DFT results

Q: What does PET-MAD-S 1.6+D3(BJ) (machine-learned potential) give for ZnSiN2 (space group R3m)?
A: The elastic constant C44 is 83.02 GPa.

Q: What does r2SCAN+SOC give for SnPb5Si2 (space group P3m1)?
A: The formation energy is 0.27 eV per atom.

Task: estimate the PET-OMat-S (machine-learned potential) result for rhombohedral CaCNBi (space group R3m).
Answer: volume 24.1 Å³ per atom

Q: What does TPSS give for orthorhombic HfSnO₄ (space group Cmmm)?
A: The calculated band gap is 2.28 eV.

Task: estimate the PBEsol result for monoclinic Zn₄GeS₆ (space group Cc).
Answer: hole mass (harmonic mean over directions) 0.522 m_e

Task: estimate the GW (G0W0@PBE) result for Cu2ScAlO4 (space group P-3m1) (on the lattice of Cu2GaAlO4).
Answer: calculated band gap 3.06 eV

Task: estimate the r2SCAN result for KNaNiF4 (space group Fmm2) (remark: doubtful).
Answer: calculated band gap 3.38 eV

Q: What does PET-OMAD-S (machine-learned potential) give for rhombohedral Pd₃Cu₃Al₂ (space group R3̄m) (at 4 GPa)?
A: The volume is 12.9 Å³ per atom.

Q: What does r2SCAN give for monoclinic Y₂HfTiO₇ (space group Cm) (at 10 GPa) (remark: doubtful)?
A: The hole mass (harmonic mean over directions) is 3.719 m_e.

Task: estimate the PBEsol result for orthorhombic Pd₂Ge (space group Pnma).
Answer: volume 14.9 Å³ per atom

Q: What does PBEsol give for rhombohedral CoCdSi₂As₂ (space group R3m)?
A: The volume is 17.4 Å³ per atom.

Task: estimate the GFN1-xTB (tight binding) result for tetragonal ordered Sn₀.₁₂₅Si₀.₃₇₅Ge₀.₅ (space group I4̄2m).
Answer: volume 24.0 Å³ per atom

Q: What does PBEsol give for trigonal ordered Ge₁.₅Si₁.₅N₄ (space group P31c) (+3% biaxial strain in the (0001) plane)?
A: The volume is 11.9 Å³ per atom.

Q: What does PET-MAD-S 1.6 (machine-learned potential) give for B2 CsBr (at 3 GPa) (remark: without LO-TO splitting)?
A: The highest zone-center phonon is 100 cm⁻¹.
In the lab, CsBr (Pm-3m) at ambient pressure shows a highest zone-centre phonon of 76.39 cm⁻¹ (measured phonon dispersion).

Q: What does PBEsol give for cubic LiGa₃ (space group Pm3̄m)?
A: The density is 5.545 g/cm³, the mean distance to the nearest neighbour is 2.839 Å, the lattice constant a is 4.015 Å and the mean distance from the Li site to its 12 nearest neighbours is 2.839 Å.

Q: What does r2SCAN give for monoclinic SrFeAlO₄ (space group C2)?
A: The calculated gap between filled and empty bands at the mesh's k-points, which can be wider than the band gap (0 if under 0.1 eV) is 2.52 eV.

Q: What does PBEsol give for tetragonal Nd₂CuO₄ (space group I4/mmm) (+3% uniaxial strain along [100])?
A: The magnetic moment is 0.81 μB per atom.

Task: estimate the SevenNet-l3i5 (machine-learned potential) result for monoclinic ScBN₂ (space group C2/m) (+1.2% biaxial strain in the (001) plane).
Answer: energy relative to the unstrained cell 3.664 meV/atom and mean in-plane stress, positive in tension 4.983 GPa

Task: estimate the PET-MAD-S 1.6 (machine-learned potential) result for orthorhombic TiNb (space group Pmm2).
Answer: formation energy 0.09 eV per atom

Task: estimate the PBEsol result for γ-TiCu (space group P4/nmm) (at 12 GPa).
Answer: change in volume -6.848 %

Task: estimate the PBE+U result for monoclinic LiLaZrTiO₆ (space group P2/m).
Answer: volume 12.7 Å³ per atom

Task: estimate the HSE06@PBE result for tetragonal TaNbO₅ (space group I4mm) (at 8 GPa).
Answer: calculated band gap 3.33 eV

Q: What does BLYP give for tetragonal ordered PtGe₀.₅Si₀.₅ (space group P4/mmm) (at 8 GPa)?
A: The volume is 16.1 Å³ per atom.

Task: estimate the CHGNet 0.3.0+D3(BJ) (machine-learned potential) result for InSb (-1.6% uniaxial strain along [111]).
Answer: volume 35.3 Å³ per atom
Experimentally, unstrained InSb (F-43m) has a volume of 34.12 Å³/atom (diffraction).

Task: estimate the LDA result for rhombohedral Sn₂PbSi (space group R3m).
Answer: density of states within about 0.2 eV of the Fermi level 0.111 states/eV per atom

Q: What does MACE-MPA-0 (machine-learned potential) give for cubic Fe₃PdN (space group Pm3̄m) (+1.5% biaxial strain in the (001) plane)?
A: The energy relative to the unstrained cell is 3.728 meV/atom and the mean in-plane stress, positive in tension is 3.441 GPa.

Q: What does PBEsol give for wurtzite GaAs (space group P6₃mc) (+2.4% uniaxial strain along [0001])?
A: The volume is 23.0 Å³ per atom.
As measured, unstrained GaAs (F-43m) has a volume of 22.59 Å³/atom (diffraction).

Q: What does WC give for ZrTiO4 (space group P-4m2)?
A: The volume is 10.4 Å³ per atom.

Task: estimate the LDA result for Cu2ZnSnO4 (space group P-3m1) (at 2 GPa).
Answer: change in volume -1.665 %

Task: estimate the PET-OMat-S (machine-learned potential) result for hexagonal YMn₃Hf₃Ge₆ (space group P6mm).
Answer: lowest optical phonon at the zone centre (negative if imaginary) 26.40 cm⁻¹

Q: What does r2SCAN give for rhombohedral Ag₂TaNbO₆ (space group R3)?
A: The calculated band gap is 2.31 eV.

Q: What does PBE give for AuAlMo2O8 (space group P2) (remark: without LO-TO splitting)?
A: The highest zone-center phonon is 779 cm⁻¹.